Hf2 Pt1 V3 in R-3m, No. 166 by HSEsol+SOC → calculated band gap Eg 0.00 eV
rock-salt SrO by vdW-DF-cx → calculated band gap Eg 3.24 eV; vs observed: band gap = 5.7 eV
SrCaTe2 in R3m by GLLB-SC → calculated band gap Eg 3.53 eV
β-Y2Si2O7 by SCAN → calculated band gap Eg 5.36 eV
C40 CrSi2 by GW (G₀W₀@r2SCAN) → calculated band gap Eg 0.53 eV; vs observed: band gap = 0.4 eV (hexagonal C40, quoted from earlier experiments)
Ba2AlBiO6 in Fm-3m, on the lattice of Ba2ScBiO6 by DFT (PBEsol) → calculated band gap Eg 0.00 eV
Mg1 N2 Sn1 in I-42d, No. 122, uniaxial strain ε = +2% along [100] by HLE16 → calculated band gap Eg 1.77 eV; vs observed: unstrained Mg1 N2 Sn1 (alloy, Fm-3m): band gap = 2.3 eV
Ta3W2N5 in P-6m2, on the lattice of Ta3Nb2N5 by DFT (LDA) → calculated band gap Eg 0.00 eV
Ag2 Pb1 Si1 Te4 in I-42m, No. 121 by DD-RSH-CAM → calculated band gap Eg 0.83 eV
Mo2 Ti2 Zr1 in R-3m, No. 166 by r2SCAN+SOC → calculated band gap Eg 0.00 eV
Cs1 In1 O4 Rb1 Y1 in P2/m, No. 10 by DD-RSH-CAM → calculated band gap Eg 5.40 eV
Hg3In3As2PSe3 in Cm by hybrid DFT (HSE06) → calculated band gap Eg 0.35 eV